{"compound": "HfZrMoSe6", "system": "free-standing 2D crystal", "method": "HSE", "remark": "doubtful: the k-mesh, or the interpolation on it, may be too coarse", "maximum atom-resolved spin moment [μB]": 2.115}
{"compound": "monoclinic In4TiAlAs5P", "space_group": "Cm, monoclinic", "method": "GGA-PBE", "maximum atom-resolved spin moment [μB]": 0.759}
{"compound": "Ir2Mn4O9", "space_group": "P-3c1", "method": "r²SCAN", "maximum atom-resolved spin moment [μB]": 4.210}
{"compound": "CuCr4VS8", "space_group": "F-43m", "system": "-1.5% biaxial strain in the (001) plane", "method": "GGA-PBE", "remark": "not the ground state", "maximum atom-resolved spin moment [μB]": 2.819, "strain energy [meV atom⁻¹]": 3.515, "direction-averaged in-plane stress σip (positive for tension) [GPa]": -2.040}
{"compound": "cubic SRO", "space_group": "Pm-3m, cubic", "method": "HSE", "maximum atom-resolved spin moment [μB]": 1.376, "experimental value": "SrRuO3 (perovskite, Pnma): ordered moment = 1.4 μB (for Ru, neutron diffraction)"}
{"compound": "cubic rubidium hexafluoromanganate(IV)", "method": "AM05", "maximum atom-resolved spin moment [μB]": 2.627}
{"compound": "CeCu2SiGe", "space_group": "I4mm", "system": "+1.6% biaxial strain in the (100) plane", "method": "GGA-PBEsol", "maximum atom-resolved spin moment [μB]": 0.358, "direction-averaged in-plane stress σip (positive for tension) [GPa]": 3.585}
{"compound": "rhombohedral Li2CoMn3O8", "space_group": "R3m, rhombohedral", "system": "+1% biaxial (0001) strain at constant perpendicular cell length", "method": "BLYP+U", "maximum atom-resolved spin moment [μB]": 2.998}
{"compound": "monoclinic FeTaO4 (iron(III) tantalate)", "space_group": "P2_1/c, monoclinic", "method": "AM05", "maximum atom-resolved spin moment [μB]": 3.840, "experimental value": "FeTaO4 (P42/mnm): ordered moment = 2.96 μB (for Fe, 77 K)"}
{"compound": "trigonal VNb3S4Se4", "space_group": "P-3m1, trigonal", "system": "biaxially strained by -2% in the (0001) plane", "method": "PBE+D3(BJ)", "remark": "doubtful", "maximum atom-resolved spin moment [μB]": 0.501}
{"compound": "rhombohedral Ba3InCoO6", "space_group": "R-3c, rhombohedral", "method": "r²SCAN", "maximum atom-resolved spin moment [μB]": 0.000}
{"compound": "WV3O8", "space_group": "Pmmm", "method": "GGA-PBE", "remark": "doubtful", "maximum atom-resolved spin moment [μB]": 1.553}
{"compound": "CdCl2-type CoCl2", "space_group": "R-3m", "system": "+0.8% uniaxial strain along [11-20]", "method": "PBE+rVV10L", "maximum atom-resolved spin moment [μB]": 2.523, "experimental value": "unstrained CoCl2 (R-3m): ordered moment = 3 μB (for Co, neutron diffraction)"}
{"compound": "β-LiVAsO5", "system": "uniaxially strained by +1.5% along [100]", "method": "GGA-PBE", "maximum atom-resolved spin moment [μB]": 0.957, "strain energy [meV atom⁻¹]": 0.248, "uniaxial stress σ (positive in tension) [GPa]": 0.690}
{"compound": "tetragonal LiMg6CrO8", "space_group": "P4/mmm, tetragonal", "method": "GGA-PBEsol", "maximum atom-resolved spin moment [μB]": 2.308}
{"compound": "Li4NbCo3O8", "space_group": "R-3m", "method": "GGA-PBE", "maximum atom-resolved spin moment [μB]": 2.703}
{"compound": "InCr2FeO4F4", "system": "free-standing 2D crystal", "method": "HSE", "remark": "not the ground state", "maximum atom-resolved spin moment [μB]": 4.093}
{"compound": "MnGa4", "space_group": "Im-3m", "system": "+2.4% biaxial strain in the (001) plane, other dimensions held", "method": "GGA-PBEsol", "maximum atom-resolved spin moment [μB]": 1.172, "direction-averaged in-plane stress σip (positive for tension) [GPa]": 5.190, "experimental value": "unstrained MnGa4 (cubic PtHg4 type, Im-3m): ordered moment = 0.8 μB (for Mn, 1.5 K, neutron powder diffraction)"}
{"compound": "tetragonal Ba2Fe2OS2F2", "space_group": "I4/mmm, tetragonal", "method": "GGA-PBE", "maximum atom-resolved spin moment [μB]": 3.500}
{"compound": "cubic Sr2CrVO6", "space_group": "Fm-3m, cubic", "method": "GGA-PBE", "maximum atom-resolved spin moment [μB]": 2.318}
{"compound": "hexagonal Mn2Rh3C4", "space_group": "P6_3/mmc, hexagonal", "method": "GGA-PBE", "maximum atom-resolved spin moment [μB]": 0.000}
{"compound": "Co2Si", "space_group": "Fm-3m", "system": "spins alternating (001) planes", "method": "r²SCAN", "maximum atom-resolved spin moment [μB]": 0.000}
{"compound": "MgZn4CoO6", "space_group": "P3m1", "method": "r²SCAN", "remark": "not the ground state", "maximum atom-resolved spin moment [μB]": 2.458}
{"compound": "RbAgMnF6", "space_group": "Imma", "method": "r²SCAN", "maximum atom-resolved spin moment [μB]": 3.340}